* Co$_{2}$MnWP$_{2}$ (space group Pmn2$_{1}$, orthorhombic): DFT-r2SCAN (remark: doubtful: it includes the strain energy of another functional's geometry) formation enthalpy -0.51 eV/atom
* ordered InTe$_{0.5}$Se$_{0.5}$ (space group C2/m, monoclinic), isolated sheet, 1-layer: revTPSS electron affinity 3.71 eV
* Bi$_{2}$Sb$_{2}$SeTe$_{5}$ (space group Cm, monoclinic), isolated sheet, 1-layer: PBE+D3(BJ) (remark: doubtful) ionization potential (IP) 5.06 eV
* IrTi$_{3}$Si$_{4}$ (space group Pm, monoclinic), Zn$_\text{Si}$ defect (site 1 of 4), 1 of 16 replaced: DFT-PBEsol density of electronic states g(E) within roughly 0.4 eV on either side of the Fermi level 0.543 states/eV per atom
* Sn$_{4}$Cu$_{3}$Co(10$\bar{1}$0) surface (space group P$\bar{3}$m1, trigonal), 7.0 Å slab: SevenNet-l3i5 (machine-learned potential) surface energy per unit area 0.71 J/m^2
* pyrite-type CdSe2 (space group Pa-3), (001) surface, 13.5 Å film: DFT-r2SCAN (remark: doubtful: it includes the strain energy of another functional's geometry) surface energy per unit area 0.29 J/m^2
* W$_{2}$NbTaSe$_{6}$S$_{2}$ (space group Pm, monoclinic): PET-OMat-S (machine-learned potential) (remark: doubtful: it includes the strain energy of another functional's geometry) formation enthalpy -0.73 eV/atom
* silicon carbide (space group Amm2, orthorhombic), vanadium-for-Si substitution (next to 4 C), at a (001) biaxial strain of +3% (ordered structure's axes), site fraction 1/16: DFT-PBE total spin magnetic moment of the cell 1 μ_B, largest local magnetic moment (spin contribution) 1.174 μ_B
* WZ aluminum arsenide(11$\bar{2}$0) surface, 12.0 Å slab: PBE0@PBE computed VBM–CBM gap 2.87 eV; vs measured: bulk AlAs (F-43m): band gap 2.16 eV
* SiS2 (space group P42/nmc), sheet, 4 layers: HSE06@PBE computed smallest direct gap 3.056 eV
* fcc copper, Cu$_\text{i}$ (q = 0) defect, 27-atom cell, μ$_{i}$ = μ$_{i}$(pure element): PW91 (remark: doubtful: it includes the strain energy of another functional's geometry) E$_{f}$ 5.94 eV
* Ba$_{2}$H$_{6}$CoO$_{6}$ (space group P2$_{1}$/c, monoclinic), V$_\text{H}$ (q = 0) defect (site 3 of 3), 30 atoms per supercell: DFT-PBE total spin magnetic moment of the cell 7 μ_B, largest local magnetic moment (spin contribution) 2.570 μ_B
* B2NP (space group R3m), (11-20) surface, 7.3 Å film: DFT-PBEsol electron affinity 4.92 eV
* Si$_{3}$CGe$_{2}$(11$\bar{2}$0) surface (space group P3m1, trigonal), 5.4 Å slab: DFT-PBEsol surface energy per unit area 0.80 J/m^2
* NbTaTiC$_{3}$ (space group P$\bar{3}$m1, trigonal), Sc$_\text{Ta}$ defect (site 2 of 2), 16.7% Sc doping: DFT-PBEsol density of electronic states g(E) within roughly 0.4 eV on either side of the Fermi level 0.295 states/eV per atom
* Au$_{2}$Pt$_{3}$Ag(100) surface (space group C2, monoclinic), 4.6 Å slab: DFT-r2SCAN electron work function 5.38 eV
* Co$_{2}$YGe$_{2}$ (space group I4/mmm, tetragonal), Fe$_\text{Co}$ defect, 1 of 10 replaced: DFT-PBEsol substitutional energy 0.23 eV
* Cd2Zn2SeTe3 (space group R3m), (11-20) surface, 8.9 Å film: DFT-PBE average distance from each atom to its closest neighbor 2.638 angstrom, slab thickness d between the centres of the outermost atoms 7.602 angstrom, shortest interatomic distance 2.617 angstrom
* Ti (space group P6/mmm), (11-20) surface, 11.3 Å film: MACE-MPA-0 (machine-learned potential) surface energy per unit area 1.84 J/m^2; vs measured: Ti (phase not stated): mean surface energy 1.69 J/m² (at the melting point)
* Zr$_{2}$CSn MAX phase (space group P6$_{3}$/mmc, hexagonal), Si$_\text{C}$ defect, 1 of 8 replaced: DFT-PBEsol (remark: doubtful: it includes the strain energy of another functional's geometry) substitutional energy 2.22 eV
* zinc-blende AlP (space group F-43m), (110) surface, 11.7 Å film: DFT-PBE computed smallest direct gap 1.691 eV; vs measured: bulk AlP (zincblende, F-43m): smallest direct gap 3.58 eV (300 K)
* TiSiC$_{2}$ (space group R3m, rhombohedral), (0001) biaxial strain ε$_{∥}$ = -1%, ordered-cell indexing: DFT-HSE06 computed maximum gap around the Fermi energy 2.153 eV, computed ε(lowest unoccupied) − ε(highest occupied) 2.153 eV
* KF (space group Fm-3m), (110) surface, 15.0 Å film: HSE06@PBE ionization potential (IP) 7.42 eV; vs measured: KF (Fm-3m): ionisation energy 10.44 eV (photoelectric threshold)
* HfSSe (space group P2/m, monoclinic), isolated sheet, N = 2 layers: MS2 ionization potential (IP) 5.97 eV
* ordered In$_{0.75}$Ga$_{0.25}$Te (space group I$\bar{4}$2m, tetragonal): AM05 volume 31.0 Å³/atom
* Zn$_{4}$Mg$_{2}$S$_{3}$Te$_{3}$ (space group Cm, monoclinic): PET-OMAD-S (machine-learned potential) shear sound speed (polycrystalline) 2.153 km s⁻¹, Debye temperature from elastic wave velocities 246.5 K
* rhodium trifluoride (space group R$\bar{3}$c, rhombohedral), O$_\text{i}$ (q = 0) defect, Rh-rich case, periodic cell with 32 atoms: vdW-DF-C09 (remark: doubtful: it includes the strain energy of another functional's geometry) E$_{f}$ 1.78 eV
* InSb, (110) film, about 12 Å thick, with Bi for the outermost Sb: HSE06@PBE ionization potential (IP) 4.40 eV
* α-chromium: TPSS density of electronic states g(E) within roughly 0.4 eV on either side of the Fermi level 0.767 states/eV per atom
* rubidium hexafluoroarsenate(11$\bar{2}$0) surface (space group R$\bar{3}$, rhombohedral), 7.6 Å slab: LAK (remark: doubtful: it includes the strain energy of another functional's geometry) surface energy per unit area 0.17 J/m^2
* CrV$_{3}$O$_{8}$ (space group Cmmm, orthorhombic): vdW-DF-cx density of electronic states g(E) within roughly 0.4 eV on either side of the Fermi level 0.447 states/eV per atom, spin polarization near the Fermi level 69.51 %, largest local magnetic moment (spin contribution) 2.313 μ_B
* Bi$_{3}$La, (111)-cut slab, ~9 Å thick: DFT-PBE electron work function 3.81 eV